Crystal; Symmetry; Case; Functional; Remark; Result; measured
GaAlPSb; P3m1, no. 156; -; PBE; -; V/N 25.6 Å³ per atom; -
RbBe2BO3F2; R32; -; PBEsol; -; electron effective mass m* 0.54 m_e; -
LiNbO3 (lithium niobium oxide); C2/m, no. 12; -; PBEsol; -; V/N 11.9 Å³ per atom; LiNbO3 (R3c): volume = 10.62 Å³/atom (293 K, diffraction)
GaAl; R-3m; -; PET-OMAD-S (machine-learned potential); -; E − E(Cmmm) -3.29 meV/atom; -
spinel Ge3N4; -; -; PBE0; -; calculated lowest direct bandgap 3.936 eV; -
Si3C2Ge; Cmc21; at 4 GPa; PET-MAD-S 1.6 (machine-learned potential); doubtful: it relaxed to a cell whose proportions differ from the given one's by over 8%; V/N 12.7 Å³ per atom; -
K4ZnP2 (potassium zinc phosphide); C2221, no. 20; -; PBEsol; -; calculated lowest direct bandgap 1.203 eV; -
Fe2NiO3 (iron nickel oxide); C2/m, no. 12; -; PBE+U; -; "a 5.205 Å; unit-cell edge length b 9.413 Å; length of lattice vector c 3.107 Å; interaxial angle β in the conventional cell 126.4 degrees"; -
CsCl-type GdCd; Pm-3m, no. 221; -; LAK; -; V/N 28.4 Å³ per atom; -
Hf2Si6C5Ge3; P3m1; -; PBEsol; doubtful: the average over energy may be far from the value at the Fermi level itself, and can even change the other way; DOS near E_F (about ±0.4 eV) 0.241 states/eV per atom; -
hcp Cd; P63/mmc, no. 194; -; PBEsol; -; V/N 21.1 Å³ per atom; volume = 21.59 Å³/atom (diffraction)
TiVP4O14; P1, no. 1; (001) biaxial strain, ε = -1%; PBE; -; "longest O–neighbour distance in the first coordination sphere 1.622 Å; out-of-plane strain ε_⊥ for the (001) orientation 1.053 %"; -